DFT results

We ran r2SCAN on layered hexagonal (held flat) AlN with Zn on 4.17% of the cation sites and Ta on 2.08% of the cation sites (stress-free, one quasi-random Al45Zn2TaN48 cell) (remark: not checked against measurements) and found that its lattice constant a is 3.304 Å and its lattice constant c is 4.180 Å. We ran LDA on zinc blende ZnO doped with 8.33% Sr on the cation sites (zero external stress, random alloy modelled by one Zn₄₄Sr₄O₄₈ SQS) (remark: not checked against measurements) and found that its lattice constant a is 4.556 Å. When Cd-doped rocksalt ZnO with 41.7% of the cation sites substituted (zero external stress, random alloy modelled by one Zn₂₈Cd₂₀O₄₈ SQS) is calculated with r²SCAN+rVV10 (remark: not checked against measurements), the lattice constant a is 4.459 Å. When the perovskite modification of CaTiO₃ ((001)-oriented film under -3% biaxial strain, space group Pm, pseudocubic axes with a ≤ b) is calculated with r²SCAN+rVV10 (remark: not checked against measurements), the lattice constant a is 3.694 Å, the lattice constant b is 3.694 Å, the lattice constant c is 3.938 Å, the volume per formula unit is 53.74 Å³, the mean bond angle at the anions that join octahedra is 152.5 degrees and the largest deviation of a cell angle from 90° is 0.9 degrees. When La-substituted Al₀.₆₇Sc₀.₃₃N in the layered hexagonal phase, kept flat, with La at 16.7% cation-site occupancy (film constrained in plane to the (0001) net of the wurtzite phase, equibiaxial strain -3%, alloy modeled by one Al₂₄Sc₁₆La₈N₄₈ SQS) is calculated with r²SCAN+rVV10 (remark: not checked against measurements), the lattice constant a is 3.314 Å and the lattice constant c is 5.349 Å. When tetragonal germanium dioxide is calculated with PBEsol, the lattice constant a is 4.449 Å and the lattice constant c is 2.909 Å. Experimentally, it has a = 4.395, c = 2.86 Å (X-ray diffraction). We ran PBEsol on a (100) superlattice of rutile TiO2 and SnO2 (3 and 3 cation planes in turn, stress-free, space group P2, the ideal rutile cell's axes) (remark: not checked against measurements) and found that its lattice constant a is 4.696 Å, its lattice constant b is 4.677 Å, its lattice constant c is 3.095 Å, its volume per formula unit is 33.98 Å³ and its largest deviation of a cell angle from 90° is 0.2 degrees. We ran LDA on wurtzite AlN alloyed with Zn and Zr at 16.7% and 16.7% of the cation sites, respectively ((0001) epitaxial film, +1% biaxial strain, alloy modeled by one Al₃₂Zn₈Zr₈N₄₈ SQS) (remark: not checked against measurements) and found that its lattice constant a is 3.232 Å and its lattice constant c is 4.957 Å. When Sb-substituted AlN in the layered hexagonal phase, kept flat, with Sb at 16.7% cation-site occupancy (zero external stress, random alloy modelled by one Al₄₀Sb₈N₄₈ SQS) is calculated with r2SCAN (remark: not checked against measurements), the lattice constant a is 3.430 Å and the lattice constant c is 4.276 Å. We ran PBEsol on zinc-substituted bulk AlN in the graphite-like hexagonal phase (sheets held planar, 6.25% of cations substituted, compensated by removing 2.08% of the nitrogen) (zero external stress, random alloy modelled by one Al₄₅Zn₃N₄₇ SQS) (remark: not checked against measurements) and found that its lattice constant a is 3.316 Å and its lattice constant c is 4.164 Å. When polar orthorhombic (Pca21) ZrO2 with Mg on 3.12% of the cation sites and compensating vacancies on 1.56% of the O sites ((111) film at +1% biaxial strain, one quasi-random Zr31MgO63 cell) is calculated with r²SCAN+rVV10 (remark: not checked against measurements), the lattice constant a is 5.288 Å, the lattice constant b is 5.083 Å and the lattice constant c is 5.106 Å. We ran RPBE on rock-salt tantalum carbide (Fm-3m, No. 225) and found that its lattice constant a is 4.495 Å. Measurements on it find a = 4.454 Å (NaCl type, powder, 300 K, X-ray diffraction).